DFT results

Calculations on C6H7BrO3 (space group P1) with r2SCAN+D3(BJ) yield a calculated minimum direct band gap of 5.027 eV.

Calculations on GeBi2Te4 (space group R-3m) (under uniaxial strain of -2.4% in the [11-20] direction) with r2SCAN+rVV10 yield an atomic volume of 32.2 Å3/atom. As measured, unstrained GeBi2Te4 (R-3m) has a volume of 29.61 Å³/atom (diffraction).